First-principles data

Task: estimate the r²SCAN result for anti-CdI2-type Ta$_2$C (remark: metallic, and in good metals electrons carry most of the heat).
Answer: electronic thermal conductivity from the Wiedemann–Franz law at 300 K 52 W/(m K), B/G 1.84, longitudinal sound velocity v$_L$ 5.61 km s⁻¹, speed of sound (transverse waves) 3.15 km s⁻¹, average acoustic velocity 3.50 km s⁻¹, T$_{Debye}$ 435 K and minimal lattice thermal conductivity (k$_{min}$) 1.2 W/(m K)

Task: estimate the r²SCAN result for ScZr$_3$O [Pm-3m, #221] (remark: metallic, and in good metals electrons carry most of the heat).
Answer: electronic thermal conductivity from the Wiedemann–Franz law at 300 K 15 W/(m K), B/G 1.95, longitudinal sound velocity v$_L$ 5.85 km s⁻¹, speed of sound (transverse waves) 3.23 km s⁻¹, average acoustic velocity 3.60 km s⁻¹, T$_{Debye}$ 403 K and minimal lattice thermal conductivity (k$_{min}$) 0.97 W/(m K)

Q: What does r²SCAN give for Sr$_2$Al$_3$Ge [Pmm2, #25] (remark: metallic, and in good metals electrons carry most of the heat)?
A: The electronic thermal conductivity from the Wiedemann–Franz law at 300 K is 17 W/(m K), the B/G is 1.23, the longitudinal sound velocity v$_L$ is 5.41 km s⁻¹, the speed of sound (transverse waves) is 3.38 km s⁻¹, the average acoustic velocity is 3.72 km s⁻¹, the T$_{Debye}$ is 370 K and the minimal lattice thermal conductivity (k$_{min}$) is 0.75 W/(m K).

Task: estimate the r²SCAN result for Y2ScMgN [P4/mmm] (remark: metallic, and in good metals electrons carry most of the heat).
Answer: κ$_e$ at 300 K (Wiedemann–Franz, PBEsol) 14 W/(m K), B/G 1.39, longitudinal sound velocity v$_L$ 6.30 km s⁻¹, speed of sound (transverse waves) 3.82 km s⁻¹, average acoustic velocity 4.22 km s⁻¹, T$_{Debye}$ 451 K and minimal lattice thermal conductivity (k$_{min}$) 1.0 W/(m K)

Q: What does r²SCAN give for LaRhSn [P-62m] (remark: metallic, and in good metals electrons carry most of the heat)?
A: The electronic thermal conductivity from the Wiedemann–Franz law at 300 K is 6.3 W/(m K), the B/G is 2.98, the longitudinal sound velocity v$_L$ is 4.08 km s⁻¹, the speed of sound (transverse waves) is 1.97 km s⁻¹, the average acoustic velocity is 2.21 km s⁻¹, the T$_{Debye}$ is 231 K and the minimal lattice thermal conductivity (k$_{min}$) is 0.55 W/(m K).
In the lab, it shows a Debye temperature of 241 K (hexagonal ZrNiAl-type, single crystal, calorimetric, specific heat).

Q: What does r²SCAN give for SrMgPdAg [R3m, #160] (remark: metallic, and in good metals electrons carry most of the heat)?
A: The electronic thermal conductivity from the Wiedemann–Franz law at 300 K is 85 W/(m K), the B/G is 1.91, the longitudinal sound velocity v$_L$ is 3.65 km s⁻¹, the speed of sound (transverse waves) is 2.03 km s⁻¹, the average acoustic velocity is 2.26 km s⁻¹, the T$_{Debye}$ is 231 K and the minimal lattice thermal conductivity (k$_{min}$) is 0.51 W/(m K).

Q: What does r²SCAN give for Sc$_3$ZnGa$_3$Ge$_2$ [P-62m, #189] (remark: metallic, and in good metals electrons carry most of the heat)?
A: The electronic thermal conductivity from the Wiedemann–Franz law at 300 K is 15 W/(m K), the B/G is 2.02, the longitudinal sound velocity v$_L$ is 5.10 km s⁻¹, the speed of sound (transverse waves) is 2.78 km s⁻¹, the average acoustic velocity is 3.11 km s⁻¹, the T$_{Debye}$ is 356 K and the minimal lattice thermal conductivity (k$_{min}$) is 0.88 W/(m K).

Task: estimate the r²SCAN result for La3Ta2N6 [I4/mmm] (remark: metallic, and in good metals electrons carry most of the heat).
Answer: electronic thermal conductivity from the Wiedemann–Franz law at 300 K 14 W/(m K), B/G 1.91, longitudinal sound velocity v$_L$ 5.84 km s⁻¹, speed of sound (transverse waves) 3.24 km s⁻¹, average acoustic velocity 3.61 km s⁻¹, T$_{Debye}$ 434 K and minimal lattice thermal conductivity (k$_{min}$) 1.1 W/(m K)

Task: estimate the r²SCAN result for BaMg$_2$AgSi [I4mm, #107] (remark: metallic, and in good metals electrons carry most of the heat).
Answer: electronic thermal conductivity from the Wiedemann–Franz law at 300 K 32 W/(m K), B/G 1.72, longitudinal sound velocity v$_L$ 4.42 km s⁻¹, speed of sound (transverse waves) 2.53 km s⁻¹, average acoustic velocity 2.81 km s⁻¹, T$_{Debye}$ 285 K and minimal lattice thermal conductivity (k$_{min}$) 0.61 W/(m K)

Task: estimate the r²SCAN result for MgPt$_7$ [Fm-3m, #225] (remark: metallic, and in good metals electrons carry most of the heat).
Answer: electronic thermal conductivity from the Wiedemann–Franz law at 300 K 68 W/(m K), B/G 3.30, longitudinal sound velocity v$_L$ 4.23 km s⁻¹, speed of sound (transverse waves) 1.96 km s⁻¹, average acoustic velocity 2.21 km s⁻¹, T$_{Debye}$ 265 K and minimal lattice thermal conductivity (k$_{min}$) 0.74 W/(m K)

Task: estimate the r²SCAN result for CaYRh2 [P4/mmm] (remark: metallic, and in good metals electrons carry most of the heat).
Answer: electronic thermal conductivity from the Wiedemann–Franz law at 300 K 190 W/(m K), B/G 2.44, longitudinal sound velocity v$_L$ 4.44 km s⁻¹, speed of sound (transverse waves) 2.29 km s⁻¹, average acoustic velocity 2.56 km s⁻¹, T$_{Debye}$ 282 K and minimal lattice thermal conductivity (k$_{min}$) 0.68 W/(m K)

Task: estimate the r²SCAN result for BaMgAg$_2$Au [Imm2, #44] (remark: metallic, and in good metals electrons carry most of the heat).
Answer: κ$_e$ at 300 K (Wiedemann–Franz, PBEsol) 40 W/(m K), B/G 3.47, longitudinal sound velocity v$_L$ 3.03 km s⁻¹, speed of sound (transverse waves) 1.38 km s⁻¹, average acoustic velocity 1.56 km s⁻¹, T$_{Debye}$ 159 K and minimal lattice thermal conductivity (k$_{min}$) 0.38 W/(m K)